{"compound": "Al2 Cs2 P2 S1", "space_group": "C2/m, #12", "system": "(001) in-plane biaxial strain of +1%", "method": "HSE12s+SOC", "mean atomic volume [Å^3/atom]": 28.3}
{"compound": "InGa2AlN2As2", "space_group": "Pm", "system": "at 6 GPa", "method": "DFT (LDA)", "mean atomic volume [Å^3/atom]": 16.1}
{"compound": "CdP2", "space_group": "I4122", "experimental value": "CdP2 (Pna21): volume 23.07 Å³/atom (diffraction)", "method": "DFT (PBEsol)", "mean atomic volume [Å^3/atom]": 21.7}
{"compound": "La1 O6 Sr2 Ta1", "space_group": "C2/m, #12", "method": "DFT (r2SCAN)", "mean atomic volume [Å^3/atom]": 15.2}
{"compound": "γ-germanium nitride", "space_group": "Fd-3m, #227", "system": "at 2.5 GPa", "method": "MACE-MPA-0 (machine-learned potential)", "mean atomic volume [Å^3/atom]": 10.2}
{"compound": "Al1 Ga2 N1 Sb2", "space_group": "Imm2, #44", "method": "hybrid DFT (HSE06)", "mean atomic volume [Å^3/atom]": 21.2}
{"compound": "HfTiSe2Te2", "space_group": "P3m1", "system": "-2% biaxial strain in the (0001) plane", "method": "rVV10", "mean atomic volume [Å^3/atom]": 26.4}
{"compound": "Zr2TaN3", "space_group": "Immm", "method": "DFT (r2SCAN)", "mean atomic volume [Å^3/atom]": 11.5}
{"compound": "Na2 Se4 Sn1 Zr1", "space_group": "P2/m, #10", "method": "DFT (LDA)", "mean atomic volume [Å^3/atom]": 23.6}
{"compound": "Al3 Fe4 In3 Mn2", "space_group": "I4/mmm, #139", "method": "HSE12", "remark": "doubtful: it relaxed to a cell whose proportions differ from the given one's by over 8%", "mean atomic volume [Å^3/atom]": 16.7}
{"compound": "Mg2 Y1", "space_group": "I4/mmm, #139", "experimental value": "Mg2 Y1 (P63/mmc): volume 25.47 Å³/atom (diffraction)", "method": "revTPSS", "mean atomic volume [Å^3/atom]": 25.6}
{"compound": "Cs2SrPb2Se4", "space_group": "C2/m", "system": "-0.5% biaxial strain in the (001) plane", "method": "DFT (PBEsol)", "mean atomic volume [Å^3/atom]": 35.1}
{"compound": "Sn3Si2Ge", "space_group": "Imm2", "method": "PET-OMat-S+D3(BJ) (machine-learned potential)", "mean atomic volume [Å^3/atom]": 27.5}
{"compound": "Mg1 O6 Te1 Zr1", "space_group": "P312, #149", "system": "(11-20) in-plane biaxial strain of +2%", "method": "hybrid DFT (HSE06)", "mean atomic volume [Å^3/atom]": 12.4}
{"compound": "H6 Ru1 Sr2", "space_group": "Fm-3m, #225", "system": "(001) in-plane biaxial strain of +1%", "experimental value": "unstrained H6 Ru1 Sr2 (Fm-3m): volume 12.19 Å³/atom (diffraction)", "method": "PET-MAD-S 1.6+D3(BJ) (machine-learned potential)", "mean atomic volume [Å^3/atom]": 12.1}
{"compound": "Cd2 Hg1 Mg1 Te4", "space_group": "Pm, #6", "method": "DFT (r2SCAN)", "mean atomic volume [Å^3/atom]": 34.9}
{"compound": "Cd4 S1 Se2 Te1", "space_group": "P4mm, #99", "method": "DFT (r2SCAN)", "mean atomic volume [Å^3/atom]": 24.0}
{"compound": "Ag2 Cu1 P1 S4", "space_group": "I-4, #82", "method": "r²SCAN+D3(BJ)", "mean atomic volume [Å^3/atom]": 19.5}
{"compound": "Mo5PtAl2", "space_group": "P-4m2", "method": "r²SCAN+SOC", "mean atomic volume [Å^3/atom]": 15.2}
{"compound": "In1 Y1 Zr1", "space_group": "P63/mmc, #194", "method": "hybrid DFT (HSE06)", "mean atomic volume [Å^3/atom]": 25.2}
{"compound": "InAl2NAs2", "space_group": "P3m1", "system": "-0.5% biaxial strain in the (0001) plane", "method": "DFT (r2SCAN)", "mean atomic volume [Å^3/atom]": 20.0}
{"compound": "Co1 La1 P1", "space_group": "I41md, #109", "method": "DFT (PBEsol)", "mean atomic volume [Å^3/atom]": 18.2}
{"compound": "Ag1 Al4 Cu3 Mg4", "space_group": "P2/m, #10", "method": "EAM (force field)", "mean atomic volume [Å^3/atom]": 17.3}
{"compound": "Hf1 Nb3 Se6", "space_group": "R-3, #148", "method": "DFT (r2SCAN)", "mean atomic volume [Å^3/atom]": 24.2}
{"compound": "Mg2GeO4", "space_group": "Fd-3m", "experimental value": "volume 10.01 Å³/atom (diffraction)", "method": "r²SCAN+D3(BJ)-ATM", "mean atomic volume [Å^3/atom]": 9.9}
{"compound": "molybdenum ditelluride", "space_group": "P-6m2, #187", "system": "(0001) in-plane biaxial strain of +3%", "experimental value": "unstrained MoTe2 (P63/mmc): volume 24.96 Å³/atom (diffraction)", "method": "rev-vdW-DF2", "mean atomic volume [Å^3/atom]": 29.7}
{"compound": "gallium arsenide", "system": "(110) in-plane biaxial strain of +2%", "experimental value": "unstrained GaAs (F-43m): volume 22.59 Å³/atom (diffraction)", "method": "SevenNet-0+D3(BJ) (machine-learned potential)", "mean atomic volume [Å^3/atom]": 23.4}
{"compound": "Mo2 Nb1 Si6", "space_group": "C222, #21", "method": "MS-B86bl", "mean atomic volume [Å^3/atom]": 13.7}
{"compound": "Cr1 Fe1 Mn2 Zr2", "space_group": "C2/m, #12", "method": "r²SCAN+rVV10", "remark": "doubtful", "mean atomic volume [Å^3/atom]": 15.7}
{"compound": "Al2 As3 B1", "space_group": "Imm2, #44", "system": "(100) in-plane biaxial strain of +1%", "method": "DFT (PBEsol)", "mean atomic volume [Å^3/atom]": 19.8}
{"compound": "litharge (lead(II) oxide)", "experimental value": "volume 19.64 Å³/atom (2 K, diffraction)", "method": "rVV10", "mean atomic volume [Å^3/atom]": 20.8}
{"compound": "silicon phosphide", "space_group": "R3m, #160", "experimental value": "SiP (Cmc21): volume 20.64 Å³/atom (293 K, diffraction)", "method": "r²SCAN+D3(BJ)", "mean atomic volume [Å^3/atom]": 20.3}